DFT results

We ran r2SCAN+rVV10 on the point defect P_Se (6-fold site) in GeSb2Se2Te2 in #160 (1 of 8 replaced) and found that its theoretical gap between filled and empty levels is 0.000 eV.
When a (100)-oriented BaNiS2 surface in #129 (10.8 Å thick) is calculated with vdW-DF-cx, the density of states within about 0.2 eV of the Fermi level is 0.548 states/eV per atom.
We ran LDA on the (11-20) surface of MgSiN2 in R-3m (8.5 Å film) and found that its electron affinity is 2.51 eV.
We ran r²SCAN on the neutral point defect V_Al in AlC2Nb3 in #194 (48-atom supercell) and found that its mean outward shift of the defect site's first shell of neighbours is -0.010 Å and its largest shift of a host atom is 0.079 Å.
We ran GGA-PBEsol on ordered InSe0.5S0.5 in #31 and found that its longitudinal speed of sound in a polycrystal is 3.166 km/s, its transverse speed of sound in a polycrystal is 1.836 km/s and its elastic Debye temperature is 209.1 K.
We ran GGA-PBE on ordered Sc0.8In0.2N in #139 and found that its volume is 11.8 Å³/atom.
We ran GGA-PBE on a (100)-oriented beta-Ga2O3 surface in #12 (18.2 Å thick) and found that its theoretical band gap is 1.98 eV. Experimentally, bulk Ga2O3 (β, C2/m) has an optical gap of 4.7 eV (single crystal, (100) face, UV transmission).
When the neutral point defect V_Mg (site 2 of 2) in Mg2O6SiTi in #146 (40-atom host supercell, chemical potentials taken from the elemental phases) is calculated with MACE-MPA-0 (machine-learned potential), the formation energy is 7.27 eV.
We ran revPBE+D3 on GaInO4Zn in #160 (remark: doubtful: it includes the strain energy of another functional's geometry) and found that its formation energy is -1.62 eV/atom.
We ran PBE0@PBE on a (11-20)-oriented Mg2N2Sr surface in #164 (7.3 Å thick) and found that its theoretical smallest direct gap is 2.298 eV.
When the point defect Mn_Co in A15 CoV3 (1 of 8 replaced) is calculated with GGA-PBEsol, the substitution energy is 0.08 eV.
We ran LDA on the (001) surface of AgCu6 in C2/m (11.5 Å film) and found that its work function is 4.45 eV.
We ran LDA on hcp Ru and found that its density of states within about 0.4 eV of the Fermi level is 0.807 states/eV per atom.
We ran GGA-PBEsol on the point defect Ti_Sc (site 1 of 2) in N5Sc3Y2 in #12 (1 of 9 replaced) (remark: doubtful) and found that its substitution energy is 0.19 eV.
We ran GGA-PBEsol on the point defect Ga_Ru in rutile O2Ru (1 of 8 replaced) and found that its density of states within about 0.4 eV of the Fermi level is 0.635 states/eV per atom.
We ran AM05 on ordered AlAs0.2P0.8 in #8 and found that its volume is 21.0 Å³/atom.
When the neutral point defect V_Ta (site 2 of 2) in AgLiO6Ta2 in #146 (40-atom supercell) is calculated with GGA-PBE, the mean outward shift of the defect site's first shell of neighbours is 0.168 Å and the largest shift of a host atom is 1.188 Å.
When a (001)-oriented MnP-type PdSi surface in #62 (12.2 Å thick) is calculated with GGA-PBE, the density of states within about 0.2 eV of the Fermi level is 0.403 states/eV per atom.
We ran r²SCAN on Hg3MgS8Zn4 in #160 and found that its volume is 22.2 Å³/atom.
When a (11-20)-oriented ordered Ta0.5Nb0.5C surface in #187 (7.6 Å thick) is calculated with PW91 (remark: doubtful: it includes the strain energy of another functional's geometry), the surface energy is 2.45 J/m2.
When a (110)-oriented Pd surface in #225 (9.7 Å thick) is calculated with GGA-PBE, the surface energy is 1.63 J/m2. In the lab, Pd (fcc, Fm-3m) shows a mean surface energy of 2.1 J/m².
When the (10-10) surface of Ta2NbN3 in P-62c (4.5 Å film) is calculated with PET-OMat-S (machine-learned potential), the surface energy is 2.67 J/m2.
When the point defect Ta_V in N2NbV in #25 (1 of 8 replaced) is calculated with GGA-PBE, the density of states within about 0.4 eV of the Fermi level is 0.176 states/eV per atom.
When the neutral point defect V_Co in O3-CoLiO2 (28-atom supercell) is calculated with GGA-PBE, the mean outward shift of the defect site's first shell of neighbours is 0.178 Å and the largest shift of a host atom is 0.191 Å.
We ran GGA-PBEsol on Cu substituting for Ni in CaNi2Si in P63/mmc (1 in 16) and found that its substitution energy is 0.37 eV.
We ran PBEsol+D3(BJ) on a (010)-oriented ordered Mg0.25Zn0.75O surface in #38 (7.9 Å thick) (remark: doubtful: the gap is so narrow that the bands may be crossed or inverted) and found that its theoretical smallest direct gap is 0.082 eV. When Mg0.25Zn0.75O (alloy, P63mc) is measured, the band gap is 3.83 eV (film, optical absorption).
We ran EAM (force field) on a (0001)-oriented hcp Au surface (21.9 Å thick) and found that its surface energy is 0.78 J/m2. In experiments on Au (Fm-3m), the mean surface energy is 1.4 J/m² (solid-vapor).
When BN in #187 is calculated with LDA, the volume is 8.5 Å³/atom. Measurements on BN (F-43m) find a volume of 5.91 Å³/atom (diffraction).
We ran PBE0@PBE on a slab model of the (100) surface of GeN2OSi (thickness: approx. 10 Å, indexing: ordered cell, substitution: Sb for outermost N) and found that its electron affinity is 2.62 eV.
When the neutral point defect V_Ge (next to 2 Ge and 2 Si) in ordered Sn0.25Ge0.375Si0.375 in #1 (32-atom host supercell, chemical potentials taken from the elemental phases) is calculated with GGA-PBEsol, the formation energy is 1.81 eV.
When the neutral point defect V_Sb (next to 1 Cd and 3 Sn) in CdSb2Sn in #160 (28-atom supercell) is calculated with GGA-PBEsol, the mean outward shift of the defect site's first shell of neighbours is -0.287 Å and the largest shift of a host atom is 0.485 Å.
We ran PBEsol+D3(BJ) on the point defect S_N (site 2 of 6) in ordered Al0.5In0.5N in #156 (1 of 24 replaced) (remark: doubtful: it includes the strain energy of another functional's geometry) and found that its substitution energy is 2.27 eV.